KY2NbO6 [C2/m] by vdW-DF3-opt1 => volume 13.7 Å³/atom
Sr2MnO3 [Immm], -0.5% uniaxial strain along [010] by r2SCAN => volume 14.7 Å³/atom
NaLi2Zr3Rh3Sn3 [Imm2], under 6 GPa pressure by HSE06 => volume 16.3 Å³/atom
PoSe2 [C2/m] by vdW-DF2 => volume 33.5 Å³/atom
Sc2YAl2N5 [R3m] by SevenNet-0+D3(BJ) (machine-learned potential) => volume 10.7 Å³/atom
BeZnSi2SbP3 [P1] by r2SCAN => volume 19.6 Å³/atom
Mo6GeSi2 [P-62m] by HSEsol => volume 14.4 Å³/atom
YCuOSe [P4/nmm], under 5 GPa pressure by LDA => volume 14.7 Å³/atom
Ga2B2As3Sb [R3m] by HSE06 => volume 19.2 Å³/atom
titanium(IV) sulfide [I4_1/amd] by r2SCAN => volume 20.1 Å³/atom [experiment: TiS2 (C2/m): volume 39.12 Å³/atom (diffraction)]
Ba2Rh [P-3m1] by HISS+SOC => volume 44.8 Å³/atom
Pb3SnSe4 [P4/mmm] by HISS => volume 28.6 Å³/atom
Be2Si2BiSb3 [C2] by PBEsol => volume 24.8 Å³/atom
wurtzite aluminium phosphide by LDA => volume 20.1 Å³/atom
Au2HgSiSe4 [I-42m] by HSE06 => volume 25.4 Å³/atom
NbCo4Al [F-43m], -1.5% [001] uniaxial strain by SG4 => volume 11.7 Å³/atom
LiAlGe [F-43m] by PET-MAD-S 1.6 (machine-learned potential) => volume 17.7 Å³/atom [experiment: volume 17.81 Å³/atom (293 K, diffraction)]
CsZn2BO3Cl2 [R32], biaxial ε_∥ = -0.5%, (0001) plane by SevenNet-0 (machine-learned potential) => volume 23.9 Å³/atom
LaPbSbO6 [P312], under 20 GPa pressure by BLYP => volume 13.7 Å³/atom
ZrSnSe3Te [P3m1] by LDA => volume 25.5 Å³/atom
lead monoxide [Fm-3m] by PBEsol => volume 17.3 Å³/atom [experiment: PbO (P4/nmm): volume 19.67 Å³/atom (182 K, diffraction)]
FrLi3S2 [P-3m1] by SCAN+rVV10 => volume 31.8 Å³/atom
TaAg2Ga3 [P4mm] by optB88-vdW => volume 18.0 Å³/atom
Cu2InGaTe4 [I-42m] by PET-OMat-S (machine-learned potential) => volume 29.6 Å³/atom